crystal	space group	method	remark	calculated band gap Eg [eV]	measured
monoclinic H2O5V2	C2/m	hybrid DFT (HSE06)	-	2.22	H2O5V2 (C2/m): optical gap 1.2 eV (nanostructure, absorption onset from reflectance)
CuZn2InS4	Pmn21	hybrid DFT (HSE06)	-	2.06	-
tetragonal AgAl27As18Cu8Se18	P-4m2	r2SCANh	-	2.03	-
Cu3In2GaSe6	C2	HSEsol	-	0.99	-
tetragonal CORb	I4/mmm	hybrid DFT (HSE06)	-	3.50	-
triclinic Ca7CrO16V8	P1	hybrid DFT (HSE06)	-	2.81	-
tetragonal Ca3MgS4	P4/mmm	hybrid DFT (HSE06)	-	3.37	-
orthorhombic Bi3GeSe6	Cmc21	r2SCAN+rVV10	-	0.00	-
monoclinic Ag4Ga3O32S8Sc	C2/m	r2SCANh	-	4.56	-
rhombohedral BiSbTe3	R3m	HSE06+D3	-	0.42	-
orthorhombic Au3K2Pb	Pmma	DFT (r2SCAN)	-	0.00	-
tetragonal BeCdS2	I-42d	HSE06+D3	-	3.68	-
rhombohedral F48Pd8Pt7W	R-3	r2SCAN0	-	2.12	-
monoclinic Ga5O12Sc3	Cm	DD-r2SCANH with spin-orbit coupling	-	6.11	-
rhombohedral GeSeSn4Te4	R3m	hybrid DFT (HSE06)	-	0.35	-
monoclinic Br6GdNa3	P21/c	hybrid DFT (HSE06)	-	5.28	-
LiPd2Cu	P4/mmm	DFT (r2SCAN)	-	0.00	-
cubic Co6LiY12	Im-3	DFT (r2SCAN)	-	0.00	-
triclinic AlCa8Mn8O32Si7	P1	hybrid DFT (HSE06)	-	2.55	-
Li2Mo3S4	P1	DFT (r2SCAN)	-	1.58	-
monoclinic indium vanadate	C2/m	DD-r2SCANH with spin-orbit coupling	-	5.69	-
tetragonal ordered In0.5Al0.5Se	I4/mcm	r2SCAN+rVV10	-	0.00	-
NaAgAl2Se4	I-4	DFT (r2SCAN)	-	2.29	-
triclinic CuErO8W2	P-1	hybrid DFT (HSE06)	4f levels left out	2.34	-